First-principles data

Crystal & Symmetry & System & Method & Result & experimental value \\
\hline
Ag & - & - & r²SCAN & unit-cell parameter a 4.105 Å; density 10.36 g cm⁻³; mean NN distance 2.902 Å; mean bond length at the Ag site for 12-fold coordination 2.902 Å & a = 4.09 Å (fcc, in calcined multiphase oxide composite powder, XRD Rietveld refinement), density 10.49 g/cm³ (cubic) \\
NaZnAs & P4/nmm, no. 129 & - & r²SCAN & unit-cell parameter a 4.145 Å; unit-cell edge length c 7.044 Å & a = 4.176 Å \\
orthorhombic Cd2SnO4 & - & - & GGA-PBEsol & unit-cell parameter a 5.589 Å; b 9.953 Å; unit-cell edge length c 3.207 Å; density 7.587 g cm⁻³; mean NN distance 2.136 Å; shortest interatomic contact 2.063 Å & a = 5.546, b = 9.888, c = 3.193 Å (diffraction, on the paper's own axes) \\
Ge3Si & P-4m2, no. 115 & - & GGA-PBEsol & unit-cell parameter a 3.963 Å; unit-cell edge length c 5.600 Å & - \\
Pb2Bi2Te5 & Cm & - & GGA-PBEsol & unit-cell parameter a 14.05 Å; b 6.325 Å; unit-cell edge length c 9.927 Å; density 7.787 g cm⁻³; mean NN distance 3.063 Å; lattice parameter β (conventional cell) 134.7 ° & Pb2Bi2Te5 (Pb2Bi2Se5 type, P-3m1): density 8.1 g/cm³ (film, from lattice parameters, electron diffraction) \\
WMoS4 & P-3m1, no. 164 & vanadium substitutional on Mo, 1 in every 8 substituted & PBE+D3(BJ) & unit-cell parameter a 3.155 Å; unit-cell edge length c 24.00 Å; avg. dopant–NN distance (6 neighbors) 2.343 Å; relative change in volume per atom -0.617 % & - \\
CoCu2 & P-3m1 & - & GGA-PBE & unit-cell parameter a 2.520 Å; unit-cell edge length c 6.334 Å; density 8.867 g cm⁻³; mean NN distance 2.520 Å; shortest interatomic contact 2.520 Å & - \\
In2GaAlP4 & P3m1, no. 156 & - & GGA-PBE & unit-cell parameter a 4.041 Å; unit-cell edge length c 13.34 Å; density 3.963 g cm⁻³; mean NN distance 2.449 Å; shortest interatomic contact 2.381 Å & - \\
tetragonal WSi2 & - & Ge substitutional on Si (GeSi), 1 in every 18 substituted & GGA-PBE & unit-cell parameter a 3.235 Å; unit-cell edge length c 7.884 Å; avg. dopant–NN distance (10 neighbors) 2.659 Å; relative change in volume per atom 0.699 % & - \\
NiCo3Si8 & Cmmm & - & GGA-PBEsol & unit-cell parameter a 7.539 Å; b 10.64 Å; unit-cell edge length c 3.758 Å & - \\
delafossite YCuO2 & R-3m & Zn substituting for Cu, 1 in 7 & GGA-PBEsol & unit-cell parameter a 3.501 Å; unit-cell edge length c 17.08 Å; avg. dopant–NN distance (2 neighbors) 1.937 Å; relative change in volume per atom 0.429 % & - \\
Hf2CN & C2/m, no. 12 & O substitutional on N (ON) (site 1 of 2), 25% O substitution & GGA-PBE & unit-cell parameter a 12.31 Å; b 3.214 Å; unit-cell edge length c 11.08 Å; avg. dopant–NN distance (6 neighbors) 2.352 Å; relative change in volume per atom 0.224 % & - \\